Crystal & Symmetry & lab value & Theory & Remark & Result \\
\hline
Rb2ErInI6 & R-3 & - & HSE06 hybrid DFT & 4f levels left out & computed smallest direct band-gap energy E_g,dir 3.23 eV; computed fundamental gap including spin–orbit effects 3.12 eV; computed direct band gap with SOC 3.12 eV \\
LiLa2AsO6 & C2/m & - & r2SCAN meta-GGA & - & computed smallest direct band-gap energy E_g,dir 4.63 eV \\
Eu5O4(SeO3)2I3 & C2/m & - & HSE06 hybrid DFT & - & computed smallest direct band-gap energy E_g,dir 0.59 eV \\
Cs2TiF6 & P-3m1 & - & r2SCAN meta-GGA & - & computed smallest direct band-gap energy E_g,dir 5.56 eV \\
Rb3TlIn2O6 & C2/m & - & HSE06 hybrid DFT & - & computed smallest direct band-gap energy E_g,dir 2.94 eV; computed fundamental gap including spin–orbit effects 2.84 eV; computed direct band gap with SOC 2.93 eV \\
Te2Br & Cm & Te2Br (phase not stated): optical gap = 0.6 eV (powder, diffuse reflectance) & HSE06 hybrid DFT & - & computed smallest direct band-gap energy E_g,dir 1.13 eV; computed fundamental gap including spin–orbit effects 0.91 eV; computed direct band gap with SOC 1.00 eV \\
CsAgCuCl4 & P21/m & - & HSE06 hybrid DFT & - & computed smallest direct band-gap energy E_g,dir 1.36 eV \\
KMo2O2F9 & P2/c & - & HSE06 hybrid DFT & - & computed smallest direct band-gap energy E_g,dir 5.38 eV; computed fundamental gap including spin–orbit effects 5.37 eV \\
Sr2SmCu2TaO8 & P4/mmm & - & HSE06 hybrid DFT & 4f levels left out & computed smallest direct band-gap energy E_g,dir 3.18 eV; computed fundamental gap including spin–orbit effects 2.84 eV \\
Sb6O13 & P2_1/m & - & HSE06 hybrid DFT & - & computed smallest direct band-gap energy E_g,dir 2.93 eV; computed fundamental gap including spin–orbit effects 2.86 eV; computed direct band gap with SOC 2.94 eV \\
RbTl3Cr2Cl9 & P-3m1 & - & HSE06 hybrid DFT & - & computed smallest direct band-gap energy E_g,dir 0.50 eV; computed fundamental gap including spin–orbit effects 0.50 eV \\
YNbO4 & C2/m & YNbO4 (monoclinic fergusonite, C2/c): band gap = 4.55 eV (powder, UV-vis diffuse reflectance) & r2SCAN meta-GGA & - & computed smallest direct band-gap energy E_g,dir 4.36 eV \\
Na2Mn2PdO6 & C2/m & - & HSE06 hybrid DFT & - & computed smallest direct band-gap energy E_g,dir 2.66 eV \\
trigonal NaLiSO4 & - & - & HSE06 hybrid DFT & - & computed smallest direct band-gap energy E_g,dir 7.69 eV; computed fundamental gap including spin–orbit effects 7.69 eV \\
C30H26F8N4O2 & P-1 & - & r²SCAN+rVV10 & - & computed smallest direct band-gap energy E_g,dir 3.50 eV \\
hydroboracite (CaMgB6O8(OH)6·3H2O) & - & - & r2SCAN meta-GGA & - & computed smallest direct band-gap energy E_g,dir 6.14 eV \\
Cd2ZnAsI3 & Pm & - & HSE06 hybrid DFT & - & computed smallest direct band-gap energy E_g,dir 1.86 eV; computed fundamental gap including spin–orbit effects 1.82 eV; computed direct band gap with SOC 1.82 eV \\
TlGaOS & Pca2_1 & - & HSE06 hybrid DFT & - & computed smallest direct band-gap energy E_g,dir 2.17 eV; computed fundamental gap including spin–orbit effects 1.83 eV; computed direct band gap with SOC 2.01 eV \\
GdErO2Br2 & P4mm & - & HSE06 hybrid DFT & 4f levels left out & computed smallest direct band-gap energy E_g,dir 5.50 eV \\
Na2MgGeO4 & Pc & - & HSE06 hybrid DFT & - & computed smallest direct band-gap energy E_g,dir 5.27 eV; computed fundamental gap including spin–orbit effects 5.16 eV \\
Ac2CrTeO8 & P-1 & - & HSE06 hybrid DFT & - & computed smallest direct band-gap energy E_g,dir 2.41 eV; computed fundamental gap including spin–orbit effects 2.41 eV \\
TlGdTe2 & R-3m & - & HSE06 hybrid DFT & - & computed smallest direct band-gap energy E_g,dir 0.99 eV; computed fundamental gap including spin–orbit effects 0.88 eV \\
C10H8Cl2CuN2 & P-1 & - & HSE06 hybrid DFT & - & computed smallest direct band-gap energy E_g,dir 3.27 eV \\
CsBaPdO3 & C2/m & - & HSE06 hybrid DFT & - & computed smallest direct band-gap energy E_g,dir 0.96 eV \\
MgSnO3 & Pnma & MgSnO3 (phase not stated): optical gap = 3.38 eV (film, direct allowed, spray-deposited from 1:1 Mg:Sn solution, annealed at 500 C, Tauc plot) & HSE06 hybrid DFT & - & computed smallest direct band-gap energy E_g,dir 4.01 eV; computed fundamental gap including spin–orbit effects 3.99 eV; computed direct band gap with SOC 4.01 eV \\
C10H12N2O & P-1 & - & HSE06 hybrid DFT & - & computed smallest direct band-gap energy E_g,dir 3.78 eV; computed fundamental gap including spin–orbit effects 3.64 eV \\
C5H13N3O4S & P-1 & - & r²SCAN+rVV10 & - & computed smallest direct band-gap energy E_g,dir 3.58 eV \\
CsTlRuCl6 & P312 & - & HSE06 hybrid DFT & - & computed smallest direct band-gap energy E_g,dir 1.45 eV; computed fundamental gap including spin–orbit effects 1.23 eV; computed direct band gap with SOC 1.32 eV \\
Ba3Am2O7 & I4/mmm & - & HSE06 hybrid DFT & - & computed smallest direct band-gap energy E_g,dir 1.84 eV \\
RbKTeSe4 & Cm & - & HSE06 hybrid DFT & - & computed smallest direct band-gap energy E_g,dir 1.72 eV; computed fundamental gap including spin–orbit effects 1.53 eV; computed direct band gap with SOC 1.69 eV \\
PON & Cc & - & HSE06 hybrid DFT & - & computed smallest direct band-gap energy E_g,dir 7.28 eV; computed fundamental gap including spin–orbit effects 6.71 eV \\
Li5CuSe3 & C2/c & - & HSE06 hybrid DFT & - & computed smallest direct band-gap energy E_g,dir 2.95 eV; computed fundamental gap including spin–orbit effects 2.93 eV \\